First-principles data

cubic H6 Li1 Sr1 Ti1 (space group F-43m, cubic) (-3% strain along the [111] axis, no transverse cell relaxation) was studied in RPBE, where its max. atomic spin moment m_s equals 0.726 μ_B.

Within r²SCAN, monoclinic MnSb2S4 (space group C2/m, monoclinic) (+1.5% isotropic strain within the (001) plane) is found to have a max. atomic spin moment m_s of 4.404 μ_B.

monoclinic Fe2 Mn2 O9 Sb2 (space group P21/c, monoclinic) was studied in r²SCAN, where its max. atomic spin moment m_s equals 3.950 μ_B.

WFeCu2Sb2 (space group P4mm) (+1.5% uniaxial strain along [110]) was studied in GGA-PBE, where its max. atomic spin moment m_s equals 2.012 μ_B.

Within r²SCAN, Cr4OS3I4 (space group Pmm2) is found to have a max. atomic spin moment m_s of 3.104 μ_B.

rhombohedral Co1 Mn2 Ni1 Sb2 (space group R3m, rhombohedral) (+1.6% isotropic strain within the (11-20) plane) was studied in GGA-PBE, where its max. atomic spin moment m_s equals 3.535 μ_B, its strain energy equals 4.782 meV atom⁻¹ and its mean in-plane stress σ_∥ (positive = tensile) equals 2.840 GPa.

rhombohedral Ca1 Cu13 Gd2 Tl2 (space group R-3m, rhombohedral) was studied in PBE+U, where its max. atomic spin moment m_s equals 6.980 μ_B.

orthorhombic Hg2 Mn1 O3 (space group Pmmn, orthorhombic) was studied in r²SCAN, where its max. atomic spin moment m_s equals 4.390 μ_B.

Within GGA-PBE, tetragonal As8 Ni3 Zr4 (space group P-4m2, tetragonal) is found to have a max. atomic spin moment m_s of 0.000 μ_B.

NiI2 (space group C2/m) (-2.4% uniaxial strain along [100], other dimensions held) was studied in GGA-PBE, where its max. atomic spin moment m_s equals 1.262 μ_B. When unstrained NiI2 (C2/m) is measured, the ordered moment is 1.6 μB (for Ni, 4.2 K).

Within PBE+U, orthorhombic Mn2 O4 Sn1 (space group Imma, orthorhombic) is found to have a max. atomic spin moment m_s of 4.600 μ_B.

Within GGA-PBE, cubic Co16 Ge1 Si6 V6 (space group Fm-3m, cubic) is found to have a max. atomic spin moment m_s of 0.000 μ_B.

trigonal Gd1 La1 O3 (space group P3m1, trigonal) was studied in HSE, where its max. atomic spin moment m_s equals 6.845 μ_B.

Within PBE+U, tetragonal Co10 Eu1 Si2 (space group P4/nmm, tetragonal) is found to have a max. atomic spin moment m_s of 6.680 μ_B.

barium monoferrite (BaFe2S4) (space group I4/m, tetragonal) (-2% uniaxial deformation along [100]) was studied in GGA-PBE, where its max. atomic spin moment m_s equals 2.589 μ_B, its strain energy equals 0.871 meV atom⁻¹ and its uniaxial stress (+ tensile, − compressive) equals -0.576 GPa.

Cs2LiFeF6 (space group P-3m1) (on the lattice of Rb2LiFeF6) was studied in GGA-PBE, where its max. atomic spin moment m_s equals 3.893 μ_B.

Within GGA-PBEsol, rhombohedral Ag1 Cr1 Se2 (space group R3m, rhombohedral) is found to have a max. atomic spin moment m_s of 2.884 μ_B. Experiment gives it an ordered moment of 2.55 μB (for Cr, powder neutron diffraction).

Within r²SCAN, monoclinic F3 Li1 O2 V2 (space group Cc, monoclinic) is found to have a max. atomic spin moment m_s of 1.970 μ_B.

gaspéite (NiCO3) (FM state) was studied in GGA-PBEsol, where its max. atomic spin moment m_s equals 1.600 μ_B. Experiment gives NiCO3 (R-3c) an ordered moment of 1.9 μB (for Ni, at 4.5 K, by neutron diffraction, on a powder).

hexagonal Al3 Co2 Sm1 (space group P6/mmm, hexagonal) (+0.5% isotropic strain within the (0001) plane) was studied in WC, where its max. atomic spin moment m_s equals 5.532 μ_B.

orthorhombic CrVO4 (space group Cmcm) was studied in HSE (remark: not the ground state), where its max. atomic spin moment m_s equals 2.881 μ_B. Experimentally, CrVO4 (Cmcm) has an ordered moment of 2.1 μB (for Cr, 4.2 K).

Within GGA-PBE, Rh4V3Ge6 (space group I4/mmm) is found to have a max. atomic spin moment m_s of 0.730 μ_B.

Within r²SCAN, orthorhombic Ba4 Mo1 Ni6 O16 (space group Fmm2, orthorhombic) is found to have a max. atomic spin moment m_s of 1.810 μ_B.

orthorhombic Cd1 Mn1 Te2 (space group Cmmm, orthorhombic) (-1% isotropic strain within the (100) plane) was studied in HSE, where its max. atomic spin moment m_s equals 4.568 μ_B.

Within PBE+U, rhombohedral Ca1 Fe1 La2 O6 (space group R-3, rhombohedral) (+1% uniaxial deformation along [0001]) is found to have a max. atomic spin moment m_s of 3.733 μ_B.

orthorhombic Al1 Fe1 O4 Zn1 (space group Imma, orthorhombic) was studied in r²SCAN, where its max. atomic spin moment m_s equals 4.140 μ_B.

Within GGA-PBE, orthorhombic Fe3 Mn5 Nb4 (space group Amm2, orthorhombic) is found to have a max. atomic spin moment m_s of 1.200 μ_B.

Within PBE+U, Li14MnFeO9 (space group P1) is found to have a max. atomic spin moment m_s of 4.460 μ_B.

Within GGA-PBEsol, cubic Mn2 O4 Si1 (space group Fd-3m, cubic) (remark: not the ground state) is found to have a max. atomic spin moment m_s of 4.354 μ_B. As measured, Mn2 O4 Si1 (orthorhombic, Pnma) has an ordered moment of 5 μB (for Mn, 4.2 K).

tetragonal Gd1 La1 O6 V2 (space group P4/mmm, tetragonal) (under 4 GPa) was studied in HSEsol (remark: not the ground state), where its max. atomic spin moment m_s equals 7.013 μ_B.

tetragonal Er1 O8 V2 Y1 (space group I-4, tetragonal) ((001) in-plane biaxial strain of +3%, no out-of-plane cell relaxation) was studied in GGA-PBEsol, where its max. atomic spin moment m_s equals 2.853 μ_B, its strain energy equals 21.12 meV atom⁻¹ and its mean in-plane stress σ_∥ (positive = tensile) equals 9.360 GPa.

MgZnCr2O6 (space group R3) was studied in r²SCAN, where its max. atomic spin moment m_s equals 2.310 μ_B.